Computed values

With revPBE, we obtain for Cu3Pd3Sb2 in Pmm2, no. 25 (at the lattice parameters of Ag3Cu3Sb2) a DOS within ~0.2 eV of E_F of 0.432 states/eV per atom.
Calculations on VSnS2Se2 in P3m1 (+1.6% biaxial strain in the (0001) plane) with rev-vdW-DF2 yield a DOS within ~0.2 eV of E_F of 0.504 states/eV per atom, a spin polarization near the Fermi level of 79.22 %, a largest local magnetic moment (spin contribution) of 1.236 μB, an energy relative to the unstrained structure of 4.337 meV atom⁻¹ and an average in-plane normal stress (+ tensile, − compressive) of 1.782 GPa.
Calculations on SnCdCa in P-62m, no. 189 with r2SCAN+D3(BJ) yield a DOS within ~0.2 eV of E_F of 0.094 states/eV per atom.
With DFT-PBE, we obtain for SnMgSTe in P4/mmm, no. 123 (at p = 0.5 GPa) a DOS within ~0.2 eV of E_F of 0.097 states/eV per atom.
With RPBE, we obtain for titanium mononitride in P63/mmc, no. 194 (at the lattice parameters of HfN) a DOS within ~0.2 eV of E_F of 0.506 states/eV per atom.
Calculations on Zn3LaSi2 in P6/mmm, no. 191 with DFT-r2SCAN yield a DOS within ~0.2 eV of E_F of 0.421 states/eV per atom.
Calculations on an atomically thin sheet of MoTaS4 (ε_biax = +1.6% in plane) with WC yield a DOS within ~0.2 eV of E_F of 0.403 states/eV per atom.
Calculations on FeCo2Ni in Pmmm with DFT-PBE yield a DOS within ~0.2 eV of E_F of 1.104 states/eV per atom, an average electron speed at the Fermi level of 2.581 10⁵ m/s, a spin polarization near the Fermi level of -69.82 % and a largest local magnetic moment (spin contribution) of 2.467 μB.
Calculations on FeNiLuO4 in R3m, no. 160 (ε_biax = +1.2% in the (0001) plane) with DFT-PBE (remark: doubtful) yield a DOS within ~0.2 eV of E_F of 0.677 states/eV per atom and a spin polarization near the Fermi level of -74.77 %.
With PW91, we obtain for HfWCSi in R3m, no. 160 (at the lattice parameters of WTiCSi) a DOS within ~0.2 eV of E_F of 0.516 states/eV per atom and an average electron speed at the Fermi level of 4.112 10⁵ m/s.
When Ni0.5Pt0.5 (alloy, Fm-3m) is measured, the ordered moment is 0.28 μB (for Ni, magnetic diffuse neutron scattering). Calculations on PtNi in R-3m, no. 166 with LAK yield a DOS within ~0.2 eV of E_F of 0.396 states/eV per atom, an average electron speed at the Fermi level of 7.153 10⁵ m/s, a spin polarization near the Fermi level of -20.52 % and a largest local magnetic moment (spin contribution) of 1.099 μB.
Calculations on cubic rhenium trioxide with DFT-PBEsol (remark: doubtful) yield a DOS within ~0.2 eV of E_F of 0.221 states/eV per atom.
With DFT-PBE, we obtain for Ir2NiCu in I4/mmm a DOS within ~0.2 eV of E_F of 1.474 states/eV per atom, an average electron speed at the Fermi level of 2.706 10⁵ m/s, a direction-averaged ω_p of 5.277 eV, an intraband plasma energy for polarisation parallel to the basal plane of 5.601 eV, a c-axis Drude plasma frequency of 4.561 eV and an orientation-averaged ρλ product of 5.937 10⁻¹⁶ Ω m².
With DFT-PBE, we obtain for TiSc3N4 in Pm-3m, no. 221 (ε_biax = +0.75% in the (110) plane) a DOS within ~0.2 eV of E_F of 0.172 states/eV per atom, an energy relative to the unstrained structure of 1.748 meV atom⁻¹ and an average in-plane normal stress (+ tensile, − compressive) of 3.603 GPa.
Calculations on Ge2Ti2Te5 in P-3m1, no. 164 (biaxially strained by +1.5% in the (11-20) plane, cell otherwise fixed) with DFT (LDA) yield a DOS within ~0.2 eV of E_F of 0.722 states/eV per atom.
Calculations on Si3GeSn2 in P3m1, no. 156 with DFT-PBE yield a DOS within ~0.2 eV of E_F of 0.250 states/eV per atom.
With DFT-r2SCAN, we obtain for Fe2BaPAs in I4mm, no. 107 a DOS within ~0.2 eV of E_F of 0.552 states/eV per atom.
Calculations on FePtNi in P3m1 (-1% biaxial strain in the (0001) plane) with WC yield a DOS within ~0.2 eV of E_F of 0.853 states/eV per atom, an average electron speed at the Fermi level of 4.101 10⁵ m/s, a spin polarization near the Fermi level of -56.53 % and a largest local magnetic moment (spin contribution) of 2.809 μB.
In experiments on LaCrGe3 (P63/mmc), the ordered moment is 1.22 μB (hexagonal BaNiO3-type, for Cr, neutron diffraction). Calculations on LaCrGe3 in P63/mmc with DFT-PBEsol yield a DOS within ~0.2 eV of E_F of 0.349 states/eV per atom, a spin polarization near the Fermi level of -57.49 % and a largest local magnetic moment (spin contribution) of 1.403 μB.
Calculations on WHfSi2 in Pmmm, no. 47 (at p = 3 GPa) with DFT-r2SCAN yield a DOS within ~0.2 eV of E_F of 0.497 states/eV per atom and an average electron speed at the Fermi level of 5.720 10⁵ m/s.
With DFT-r2SCAN, we obtain for Co4NbTi in F-43m, no. 216 a DOS within ~0.2 eV of E_F of 1.429 states/eV per atom.
Calculations on NiTi2Si in I-4m2, no. 119 with DFT-PBEsol yield a DOS within ~0.2 eV of E_F of 0.961 states/eV per atom and an average electron speed at the Fermi level of 2.137 10⁵ m/s.
With r2SCAN+rVV10, we obtain for Ni2PtCoSi4 in Pm, no. 6 a DOS within ~0.2 eV of E_F of 0.279 states/eV per atom.
With DFT (LDA), we obtain for SnAlMg6 in P-6m2, no. 187 (ε_biax = +2.25% in the (11-20) plane) a DOS within ~0.2 eV of E_F of 0.371 states/eV per atom.
Calculations on Na3Hg in Fm-3m (at 6 GPa) with SCAN yield a DOS within ~0.2 eV of E_F of 0.396 states/eV per atom and an average electron speed at the Fermi level of 8.038 10⁵ m/s.
With DFT-PBEsol, we obtain for tungsten phosphide in P63/mmc, no. 194 (at 2.5 GPa, starting from the NiAs-type structure) a DOS within ~0.2 eV of E_F of 0.369 states/eV per atom, an average electron speed at the Fermi level of 6.947 10⁵ m/s and an enthalpy relative to the WC-type phase of 66.38 meV atom⁻¹.
Calculations on Al4CuRu in P4/mmm, no. 123 (ε_biax = +2% in the (001) plane) with rSCAN yield a DOS within ~0.2 eV of E_F of 0.329 states/eV per atom.
Calculations on ZrTiWC in P-6m2 with DFT (LDA) yield a DOS within ~0.2 eV of E_F of 0.804 states/eV per atom.
With r2SCAN+rVV10, we obtain for ordered Ta0.5Nb0.5C in Pmmn, no. 59 (remark: doubtful) a DOS within ~0.2 eV of E_F of 0.316 states/eV per atom.
With DFT-r2SCAN, we obtain for FeLaGe in P-62m, no. 189 (at the lattice parameters of ScFeGe) a DOS within ~0.2 eV of E_F of 0.898 states/eV per atom, a spin polarization near the Fermi level of -33.13 % and a largest local magnetic moment (spin contribution) of 2.569 μB.
With DFT-PBE, we obtain for TiZnGa2 in P4/mmm (+1% uniaxial strain along [001]) a DOS within ~0.2 eV of E_F of 0.306 states/eV per atom, an average electron speed at the Fermi level of 6.341 10⁵ m/s, an energy relative to the unstrained structure of 0.666 meV atom⁻¹ and a tension-positive uniaxial stress of 1.744 GPa.
Calculations on fluorite-type Ga2Pt in Fm-3m, no. 225 (ε_biax = -0.8% in the (001) plane) with DFT-PBE yield a DOS within ~0.2 eV of E_F of 0.414 states/eV per atom, an average electron speed at the Fermi level of 9.922 10⁵ m/s, an energy relative to the unstrained structure of 0.427 meV atom⁻¹ and an average in-plane normal stress (+ tensile, − compressive) of -0.564 GPa.